{"compound": "Fe3Ta2Zr", "space_group": "P4/mmm", "system": "ε_biax = +2.4% in the (001) plane", "method": "AM05", "cell volume per atom [Å^3/atom]": 15}
{"compound": "Al2CS", "space_group": "P-4m2", "method": "PET-OMat-S (machine-learned potential)", "K0 [GPa]": 112}
{"compound": "Ni2Mo", "space_group": "P6/mmm", "method": "r²SCAN", "N(E) within ~0.2 eV of EF [states/eV per atom]": 0.829, "average Fermi velocity [10⁵ m/s]": 4.203}
{"compound": "V4C3", "space_group": "R-3m", "method": "RPA@r²SCAN", "formation energy from the elements [eV/atom]": -0.5}
{"compound": "Pd4CoY5", "space_group": "P4/mmm", "method": "PBEsol", "formation energy from the elements [eV/atom]": -0.7}
{"compound": "hcp Ar", "space_group": "P63/mmc", "method": "rVV10", "K0 [GPa]": 5, "expt.": "Ar (fcc, Fm-3m): bulk modulus 2.7 GPa"}
{"compound": "GaB3N2P2", "system": "isolated sheet", "method": "PBEsol", "mean 2D Young's modulus [N/m]": 186.8}
{"compound": "In2GaAl5N8", "space_group": "Cm", "method": "PET-OMAD-S (machine-learned potential)", "cell volume per atom [Å^3/atom]": 12}
{"compound": "Cu3Se2", "space_group": "Cmcm", "method": "PBEsol", "mass density [g cm⁻³]": 7.516, "mean nearest-neighbor separation [angstrom]": 2.510, "lattice parameter a [angstrom]": 3.617, "b-axis length [angstrom]": 12.17, "lattice constant c [angstrom]": 6.996, "average first-shell bond length around the Cu site [angstrom]": 2.660, "expt.": "Cu3Se2 (umangite, tetragonal, P-421m): density 6.604 g/cm³ (298 K, natural mineral)"}
{"compound": "Fe4PtAl5", "space_group": "P4/mmm", "method": "MACE-MPA-0 (machine-learned potential)", "lowest optical phonon frequency at Γ (imaginary shown as negative) [1/cm]": 77.24}
{"compound": "CrWNi10", "space_group": "Cm", "method": "PET-OMat-S (machine-learned potential)", "remark": "without LO-TO splitting", "maximum zone-center phonon frequency (no LO-TO splitting) [1/cm]": 286}
{"compound": "SnAlNb6C2", "space_group": "Fm-3m", "method": "MACE-MPA-0 (machine-learned potential)", "K0 [GPa]": 180}
{"compound": "Si2N2O", "space_group": "Cmc21", "method": "PBEsol", "cell volume per atom [Å^3/atom]": 12, "expt.": "volume 11.81 Å³/atom (diffraction)"}
{"compound": "AlPd3CoNi", "space_group": "P-6m2", "system": "in the NiAuPd3Al lattice", "method": "PBEsol", "mean nearest-neighbor separation [angstrom]": 2.551, "average distance from the Co site to its 11 nearest neighbors [angstrom]": 2.714}
{"compound": "Pb3Ti2", "space_group": "Fdd2", "method": "PBEsol", "N(E) within ~0.2 eV of EF [states/eV per atom]": 0.864}
{"compound": "La2Cr2C3", "space_group": "C2/m", "method": "vdW-DF2", "N(E) within ~0.2 eV of EF [states/eV per atom]": 0.653}